Ag1 Al3 Pd3 (Imm2, #44) by GGA-PBEsol → V/N 14.9 Å³ per atom
Ag2 F2 Se1 Sr2 Te1 (P4mm, #99) by AM05 → V/N 20.8 Å³ per atom
Ga1 Li2 (Cmcm, #63) by DFT-LDA → V/N 14.2 Å³ per atom; vs lab value: volume 15.83 Å³/atom (diffraction)
TaWMo2N4 (P-3m1) by SevenNet-0 (machine-learned potential) → V/N 10.5 Å³ per atom
Zr3TiBi2P2 (P3m1) by HSE → V/N 20.8 Å³ per atom
Cs1 I6 La1 Tl2 (R3, #146) by WC → V/N 48.5 Å³ per atom
Ag1 Al1 Au2 (P6_3/mmc, #194) by DFT-LDA → V/N 17.1 Å³ per atom
Ga4 Mg1 Sr1 (P6/mmm, #191) by MS1 → V/N 21.5 Å³ per atom
Cl2 O4 Pb1 Sb2 Sr1 (Amm2, #38) by optB86b-vdW → V/N 18.7 Å³ per atom
Lu3Se2SF3 (R32) by GGA-PBEsol → V/N 16.5 Å³ per atom
lead hafnate (R3m, #160), -1.5% biaxial strain in the (0001) plane by WC → V/N 14.1 Å³ per atom; vs lab value: unstrained PbHfO3 (Pbam): volume 14.10 Å³/atom (100 K, diffraction)
Cd4ZnSe5 (I-4m2) by LC-ωPBE → V/N 26.4 Å³ per atom